{"formula": "BaSrGe₂O₆", "sg": "Fm3̄m, cubic", "xc": "r²SCAN", "volume [Å³ per atom]": 11.6}
{"formula": "LiMn₂F₆", "sg": "P4₂nm, tetragonal", "xc": "r²SCAN+U", "largest atomic moment [μB]": 4.14, "magnetisation [T]": 0.00, "lead of parallel spins over the best other order [meV per magnetic atom]": -12}
{"formula": "VMn₂H₂", "sg": "P3̄m1, trigonal", "case": "double counting: fixed, kelvin: 600", "xc": "PBEsol+DMFT at 600 K with a fixed double counting, paramagnetic", "paramagnet's gap by DMFT [eV]": 0.0, "mass enhancement by DMFT": 2.1, "electronic heat capacity coefficient γ by DMFT, per formula unit [mJ/(mol K²)]": 24.2, "paramagnet's largest lasting local moment along one axis by DMFT [μB]": 1.0, "largest instantaneous local moment along one axis by DMFT [μB]": 2.24}
{"formula": "Na₂ZnWO₅", "sg": "P4/nmm, tetragonal", "xc": "r²SCAN", "density [g/cm³]": 5.16, "energy above competing phases [meV/atom]": 87, "cohesive energy [eV/atom]": 4.96}
{"formula": "CaAuSn", "sg": "F4̄3m, cubic", "xc": "r²SCAN", "net magnetic moment [μB per atom]": 0.00}
{"formula": "Mg₂BeP₂", "sg": "P3m1, trigonal", "xc": "LAK", "net magnetic moment [μB per atom]": 0.00}
{"formula": "Ra3FeIrO7", "sg": "I4mm", "xc": "r²SCAN+U", "volume [Å³ per atom]": 15.6}
{"formula": "CaCoF₄", "sg": "C2/c, monoclinic", "xc": "r²SCAN+U", "largest atomic moment [μB]": 2.60, "magnetisation [T]": 0.00, "lead of parallel spins over the best other order [meV per magnetic atom]": -2}
{"formula": "iodine pentoxide", "sg": "P2₁/c, monoclinic", "xc": "diffusion Monte Carlo on cohesion (with LDA's fixed nodes, against r²SCAN+rVV10)", "correction by diffusion Monte Carlo to the cohesive energy [eV per atom]": -0.33}
{"formula": "CsMnSbSe3", "sg": "Cmc21", "xc": "r²SCAN+rVV10", "density [g/cm³]": 4.94, "energy above competing phases [meV/atom]": 37, "cohesive energy [eV/atom]": 3.38}
{"formula": "KCr₃O₈", "sg": "P3̄m1, trigonal", "xc": "r²SCAN+U", "formation energy [eV per atom]": -1.94}
{"formula": "CuHgSCl", "sg": "P2/m, monoclinic", "xc": "r²SCAN", "volume [Å³ per atom]": 22.0, "experimental value": "CuHgSCl (Pbam): volume 22.36 Å³/atom (diffraction)"}